formula & space group & case & functional & remark & result & expt. \\
\hline
Cd2MgF6 & P-3m1 & - & LDA & - & VRH shear modulus G 34.01 GPa; Young's modulus (Voigt–Reuss–Hill average) 93.57 GPa; elastic stiffness constant C11 159.8 GPa; elastic stiffness constant C12 103.7 GPa; elastic stiffness constant C13 108.8 GPa & - \\
Mg8S4Se3Te & P3m1 & - & MACE-MPA-0 (machine-learned potential) & - & VRH shear modulus G 16.47 GPa; Young's modulus (Voigt–Reuss–Hill average) 44.45 GPa; elastic stiffness constant C11 73.40 GPa; elastic stiffness constant C12 41.21 GPa; elastic stiffness constant C13 33.06 GPa; elastic stiffness constant C33 81.92 GPa & - \\
rhombohedral Ga2InScO6 & No. 146 & - & MACE-MPA-0 (machine-learned potential) & - & VRH shear modulus G 72.65 GPa; Young's modulus (Voigt–Reuss–Hill average) 191.6 GPa; elastic stiffness constant C11 295.3 GPa; elastic stiffness constant C12 144.6 GPa; elastic stiffness constant C13 109.4 GPa; elastic stiffness constant C33 273.1 GPa & - \\
cubic Pt & No. 225 & - & MACE-MPA-0 (machine-learned potential) & - & VRH shear modulus G 49.09 GPa; Young's modulus (Voigt–Reuss–Hill average) 138.2 GPa; elastic stiffness constant C11 292.8 GPa; elastic stiffness constant C12 228.8 GPa; elastic stiffness constant C44 65.46 GPa & shear modulus = 63 GPa, Young's modulus = 167 GPa (polycrystal, drawn), C11 = 348.7 GPa (single crystal, 300 K, inelastic X-ray scattering), C12 = 250.7 GPa (cubic, single crystal), C44 = 76.5 GPa (fcc) \\
orthorhombic GaInSc4La2N8 & No. 65 & - & SevenNet-0 (machine-learned potential) & - & VRH shear modulus G 70.89 GPa; Young's modulus (Voigt–Reuss–Hill average) 188.4 GPa & - \\
tetragonal Al4NiRhIr2 & No. 99 & - & SevenNet-0 (machine-learned potential) & - & VRH shear modulus G 34.49 GPa; Young's modulus (Voigt–Reuss–Hill average) 97.43 GPa; elastic stiffness constant C11 213.0 GPa; elastic stiffness constant C12 192.8 GPa; elastic stiffness constant C13 161.5 GPa; elastic stiffness constant C33 214.5 GPa & - \\
InGaAsSb & R3m & - & PBE & doubtful & VRH shear modulus G 26.06 GPa; Young's modulus (Voigt–Reuss–Hill average) 65.87 GPa; elastic stiffness constant C11 85.50 GPa; elastic stiffness constant C12 30.51 GPa; elastic stiffness constant C13 22.93 GPa; elastic stiffness constant C33 94.25 GPa & - \\
trigonal Zn2HgMgS4 & No. 156 & - & MACE-MPA-0 (machine-learned potential) & - & VRH shear modulus G 21.41 GPa; Young's modulus (Voigt–Reuss–Hill average) 57.24 GPa; elastic stiffness constant C11 87.61 GPa; elastic stiffness constant C12 44.88 GPa; elastic stiffness constant C13 37.84 GPa; elastic stiffness constant C33 109.7 GPa & - \\
orthorhombic ZnCdSi4O10 & No. 38 & - & MACE-MPA-0 (machine-learned potential) & - & VRH shear modulus G 69.86 GPa; Young's modulus (Voigt–Reuss–Hill average) 184.0 GPa; Poisson's ratio (Hill) 0.317; polycrystalline longitudinal elastic wave velocity v_l 7.628 km s⁻¹; S-wave velocity of the polycrystalline material 3.947 km s⁻¹; Debye temperature from elastic constants 602.3 K & - \\
monoclinic AlSc2LaN4 & No. 10 & - & PET-OMAD-S (machine-learned potential) & - & VRH shear modulus G 79.59 GPa; Young's modulus (Voigt–Reuss–Hill average) 204.4 GPa; Poisson's ratio (Hill) 0.284; polycrystalline longitudinal elastic wave velocity v_l 7.132 km s⁻¹; S-wave velocity of the polycrystalline material 3.916 km s⁻¹; Debye temperature from elastic constants 560.4 K & - \\
rock-salt SrSe & No. 225 & - & LDA & - & VRH shear modulus G 31.24 GPa; Young's modulus (Voigt–Reuss–Hill average) 77.55 GPa; elastic stiffness constant C11 118.9 GPa; elastic stiffness constant C12 15.47 GPa; elastic stiffness constant C44 22.01 GPa & - \\
trigonal AlIn2N3 & No. 156 & - & PBEsol & - & VRH shear modulus G 64.15 GPa; Young's modulus (Voigt–Reuss–Hill average) 168.7 GPa; elastic stiffness constant C11 250.4 GPa; elastic stiffness constant C12 101.4 GPa; elastic stiffness constant C13 88.17 GPa & - \\
tetragonal Al2BiLaO6 & No. 123 & - & PET-OMat-S (machine-learned potential) & - & VRH shear modulus G 121.1 GPa; Young's modulus (Voigt–Reuss–Hill average) 299.7 GPa; elastic stiffness constant C11 315.1 GPa; elastic stiffness constant C12 127.5 GPa; elastic stiffness constant C13 128.2 GPa; elastic stiffness constant C33 315.5 GPa & - \\
orthorhombic NbTaN2 & No. 44 & - & PET-OMat-S (machine-learned potential) & - & VRH shear modulus G 214.6 GPa; Young's modulus (Voigt–Reuss–Hill average) 529.3 GPa; Poisson's ratio (Hill) 0.233; polycrystalline longitudinal elastic wave velocity v_l 7.368 km s⁻¹; S-wave velocity of the polycrystalline material 4.346 km s⁻¹; Debye temperature from elastic constants 644.1 K & - \\
orthorhombic In2Al2NAs2Sb & No. 25 & - & PET-OMAD-S (machine-learned potential) & - & VRH shear modulus G 31.27 GPa; Young's modulus (Voigt–Reuss–Hill average) 81.27 GPa & - \\
zinc-blende GaN & - & pressure: 4 GPa & PBEsol & - & VRH shear modulus G 107.4 GPa; Young's modulus (Voigt–Reuss–Hill average) 274.5 GPa; elastic stiffness constant C11 286.9 GPa; elastic stiffness constant C12 164.9 GPa; elastic stiffness constant C44 156.9 GPa & GaN (F-43m): Young's modulus = 293 GPa (film, Berkovich nanoindentation), C12 = 149 GPa (film, 515 nm, 295 K, surface Brillouin scattering), C44 = 157.7 GPa (film, 515 nm, 295 K, surface Brillouin scattering); GaN (F-43m) at ambient pressure: C11 = 285 GPa (4.7 K, picosecond acoustics); GaN (P63mc) at ambient pressure: shear modulus = 123 GPa (isotropic average of measured elastic constants) \\
tetragonal Al5N3As2 & No. 119 & - & PET-OMat-S (machine-learned potential) & - & VRH shear modulus G 49.56 GPa; Young's modulus (Voigt–Reuss–Hill average) 130.6 GPa; elastic stiffness constant C11 167.5 GPa; elastic stiffness constant C12 89.19 GPa; elastic stiffness constant C13 102.0 GPa; elastic stiffness constant C33 149.9 GPa & - \\
orthorhombic NbLuO4 & No. 65 & - & SevenNet-0 (machine-learned potential) & - & VRH shear modulus G 72.58 GPa; Young's modulus (Voigt–Reuss–Hill average) 190.8 GPa; Poisson's ratio (Hill) 0.315; polycrystalline longitudinal elastic wave velocity v_l 6.195 km s⁻¹; S-wave velocity of the polycrystalline material 3.222 km s⁻¹; Debye temperature from elastic constants 454.9 K & - \\
half-Heusler ZnLiP & - & - & PBEsol+D3 & - & VRH shear modulus G 54.06 GPa; Young's modulus (Voigt–Reuss–Hill average) 129.4 GPa; elastic stiffness constant C11 132.1 GPa; elastic stiffness constant C12 40.87 GPa; elastic stiffness constant C44 60.57 GPa & - \\
rhombohedral Sb2S3 & No. 166 & - & optB88-vdW & - & VRH shear modulus G 26.21 GPa; Young's modulus (Voigt–Reuss–Hill average) 64.97 GPa; elastic stiffness constant C11 98.38 GPa; elastic stiffness constant C12 27.50 GPa; elastic stiffness constant C13 24.71 GPa & - \\
tetragonal AgNi & No. 123 & - & EAM (force field) & - & VRH shear modulus G 37.53 GPa; Young's modulus (Voigt–Reuss–Hill average) 102.5 GPa; elastic stiffness constant C11 188.4 GPa; elastic stiffness constant C12 80.03 GPa; elastic stiffness constant C13 115.0 GPa; elastic stiffness constant C33 147.2 GPa & - \\
trigonal Zn4Cd3MgO8 & No. 156 & - & MACE-MPA-0 (machine-learned potential) & - & VRH shear modulus G 28.91 GPa; Young's modulus (Voigt–Reuss–Hill average) 79.39 GPa; elastic stiffness constant C11 140.7 GPa; elastic stiffness constant C12 80.60 GPa; elastic stiffness constant C13 79.43 GPa; elastic stiffness constant C33 182.3 GPa & - \\
BaCaHf2O6 & P4/mmm & - & PBEsol & - & VRH shear modulus G 90.34 GPa; Young's modulus (Voigt–Reuss–Hill average) 230.3 GPa; elastic stiffness constant C11 353.7 GPa; elastic stiffness constant C12 82.66 GPa; elastic stiffness constant C13 75.41 GPa & - \\
NiAs-type BiPt & No. 194 & - & PET-OMat-S (machine-learned potential) & - & VRH shear modulus G 30.38 GPa; Young's modulus (Voigt–Reuss–Hill average) 83.26 GPa; elastic stiffness constant C11 140.9 GPa; elastic stiffness constant C12 89.84 GPa; elastic stiffness constant C13 77.60 GPa; elastic stiffness constant C33 198.3 GPa & - \\